DFT results

Q: What does DFT (PBE) give for delafossite AgInO2 (R-3m)?
A: The lattice parameter a is 3.337 angstrom, the length of lattice vector c is 19.08 angstrom, the volumetric mass density is 6.892 g/cm3, the avg. NN distance rNN is 2.127 angstrom and the mean separation ⟨d⟩ between indium and its 6 closest neighbors is 2.209 angstrom.
As measured, it has a = 3.276, c = 18.875 Å (3-layer polytype, powder X-ray diffraction).

Q: What does hybrid DFT (HSE06) give for an Yb substitutional on Ti in O2Ti (Fd-3m) (doped with 12.5% ytterbium)?
A: The calculated largest spacing between adjacent energy levels near the Fermi level is 4.277 eV, the calculated electronic gap between occupied and empty levels is 0.000 eV, the total spin magnetic moment of the cell is 2 μ_B and the maximum local spin moment is 0.994 μ_B.
In the lab, undoped O2Ti (anatase, I41/amd) shows a band gap of 3.3 eV.

Q: What does DFT (PBE) give for the (11-20) face of Al4As2InP3 (R3m) (thickness t = 6.0 Å)?
A: The calculated band gap is 0.51 eV.

Task: estimate the HSE06@PBE result for a neutral Ag antisite on the Na site in AgBi3Na2S6 (P-1) (24 atoms/cell) (remark: doubtful: the step to a band edge, which was taken from another method's bands, may not hold here).
Answer: calculated largest spacing between adjacent energy levels near the Fermi level 1.579 eV and calculated electronic gap between occupied and empty levels 1.579 eV

Task: estimate the DFT-LDA result for GeSSeSn (P21/m) (remark: doubtful: it includes the strain energy of another functional's geometry).
Answer: ΔHf -0.37 eV/atom

Q: What does rev-vdW-DF2 give for the (001) surface of ScZr2C3 (I4/mmm) (13.8 Å film)?
A: The density of states within about 0.2 eV of the Fermi energy is 0.435 states/eV per atom.

Q: What does DFT (PBE) give for a Ta substitutional on Sn in BaO6PbSn2 (I-42m) (site fraction 1/6)?
A: The lattice parameter a is 5.882 angstrom, the length of lattice vector c is 8.436 angstrom, the ⟨dNN⟩ (dopant site, 6-fold coordination) is 2.015 angstrom and the ΔV_atom/V_atom is 1.566 %.

Q: What does r2SCAN+rVV10 give for a P substitutional in C (Fmmm) (site fraction 1/48) (remark: doubtful: the cells may differ in a second way, such as a distortion that only some of them made, so their differences needn't come from the stated change)?
A: The substitution energy E_sub is 3.51 eV.

Task: estimate the SevenNet-l3i5+D3(BJ) (machine-learned potential) result for β-GaN.
Answer: vL (polycrystal) 7.016 km s⁻¹, vt (polycrystal) 3.836 km s⁻¹ and Debye temperature ΘD from the average sound velocity 563.8 K
When GaN (P63mc) is measured, the transverse speed of sound is 4.44 km/s (from the single-crystal elastic constants) and the Debye temperature is 592 K (calorimetric, T→0 limit from published cryogenic heat capacities). When GaN (wurtzite, P63mc) is measured, the longitudinal speed of sound is 8 km/s.

Task: estimate the PET-OMAD-S (machine-learned potential) result for AlCu (P-6m2).
Answer: ΔHf -0.13 eV/atom
In experiments on AlCu (C2/m), the formation enthalpy is -9.8 kcal/mol (298 K).

Task: estimate the revPBE+D3(BJ) result for a two-dimensional structure of CuO2Sn (P4mm) (2 ML).
Answer: cleaving energy 0.67 J/m²

Q: What does DFT-LDA give for a neutral Ti vacancy in O9Sr3Ti2Zr (P-3m1) (30 atoms/cell)?
A: The average outward movement of the atoms coordinating the defect site is 0.058 angstrom and the largest host-atom relaxation distance is 0.311 angstrom.